DFT results

formula	space group	functional	elastic constant C33 [GPa]	elastic constant C44 [GPa]	elastic constant C66 [GPa]	expt.
perovskite potassium magnesium fluoride	Pm-3m, no. 221	r2SCAN0	156	52.7	52.7	C44 49.83 GPa
Tb3Fe5O12	Ia-3d	BEEF-vdW	233	66.5	66.5	-
diamond-cubic Ge	Fd-3m	OFR2	117	66.7	66.7	C44 67.1 GPa (at room temperature, by ultrasonic waves, on a single crystal)
zinc-blende cadmium selenide	F-43m, no. 216	r2SCAN0	67.0	24.2	24.2	-